Simulation summary

formula, symmetry, system, functional, remark, electron effective mass [m_e], measured
trigonal GeC5, #156, under biaxial strain of +1.2% in the (0001) plane, GFN1-xTB (tight binding), -, 0.91, -
cubic CsRbHfCl6, #216, -, PBE, doubtful, 2.23, -
cubic rubidium iodide, #225, lattice fixed to that of KI, r²SCAN, -, 0.32, "unstrained RbI (Fm-3m): electron mass = 0.365 mₑ (the bare band mass, the polaron's being 0.72)"
trigonal HfGeSi2O8, #156, -, PBEsol, -, 0.64, -
HfTi3O8, P2/m, -, SCAN, doubtful, 0.92, -
LiLa2TaO6, P21/c, "+2% biaxial strain in the (001) plane, other dimensions held", PBEsol, -, 2.29, -
WPbSi2O8, Pm, -, r²SCAN, doubtful, 1.61, -
trigonal YInGa2O6, #164, -, r²SCAN, -, 0.32, -
Mo4S5Se3, Cm, -3.6% biaxial strain in the (100) plane, mBJ, doubtful, 0.49, -
monoclinic ordered Ge1.5Sn1.5N4, #6, -, TPSS, -, 0.17, -
orthorhombic ordered Ge0.25Si0.75, #25, -, PBEsol, doubtful, 0.33, -
tetragonal KLaMg2O4, #123, "under biaxial strain of +3% in the (001) plane, other dimensions fixed", PBEsol, -, 0.32, -